formula  symmetry  case  theory  remark  result  experiment
ordered Sc0.5In0.25Al0.25N  Cm  -  RPBE  -  orientationally averaged effective hole mass (harmonic average) 0.494 mₑ  -
CaCuP  P6_3/mmc  +1.5% (0001) biaxial strain  r²SCAN  -  strain perpendicular to the (0001) plane -1.063 %  -
B6Al2P7As  P3m1  -  r²SCAN+rVV10  doubtful: it includes the strain energy of another functional's geometry  E_form -0.3 eV/atom  -
wurtzite GaN  P6_3mc  -0.75% (0001) biaxial strain  GFN1-xTB (tight binding)  -  total energy per atom referenced to zero strain 0.992 meV atom⁻¹; mean in-plane stress σ_∥ (positive = tensile) -1.651 GPa  -
Co2PBr  P-6m2  -1% (0001) biaxial strain  PBEsol  -  average volume per atom 14 Å³/atom  -
RbGaCuN2  P-4m2  -  LDA  -  crystal density 4.948 g cm⁻³; mean nearest-neighbour (NN) spacing 2.182 Å; a-axis length 3.662 Å; c 6.175 Å; average nearest-neighbor distance at the 4-coordinate Ga site 1.992 Å  -
Na2CdGeO4  Pmm2  -  MACE-MPA-0 (machine-learned potential)  -  average volume per atom 12 Å³/atom  -
Y3InN4  Cmmm  -  r²SCAN  -  ΔE relative to the C2/m ordered structure (42% unlike pairs) 1.270 meV atom⁻¹  -
Zn2Co3NiO8  R-3m  -  PBE+U  -  largest single-site spin moment (m_max) 1.510 μB  -
Ni3Cu4Al5  Cmm2  -  EAM (force field)  without LO-TO splitting  highest phonon wavenumber at q = 0 (without LO–TO splitting) 327 1/cm  -
zinc-blende InP  F-43m  -  PBE  -  average volume per atom 26 Å³/atom  volume 25.27 Å³/atom (diffraction)
Ba2TiSnO6  P4/mmm  -  HSEsol  -  calculated energy band gap 3.1 eV  -
GeBi2Te4  -  isolated sheet  PBE  -  a-axis length 4.345 Å; mean nearest-neighbour (NN) spacing 3.041 Å; thickness d from the bottommost to the topmost atom 11.35 Å; shortest bond length from Te to its first coordination sphere 2.861 Å; distance from tellurium to the furthest atom in its first coordination sphere 3.346 Å  -
ordered Na0.5Li0.5Ta0.5Nb0.5O3  R3  -  PBE  -  E_form -2.6 eV/atom  -
Y10Ge3Si3  P-62m  -2.25% uniaxial strain along [0001], other dimensions held  PBE  doubtful: the average over energy may be far from the value at the Fermi level itself, and can even change the other way  average DOS within approximately ±0.4 eV of the Fermi level 0.659 states/eV per atom  -
GaAl2BN4  Pmm2  at 4 GPa  rev-vdW-DF2  -  average volume per atom 12 Å³/atom  -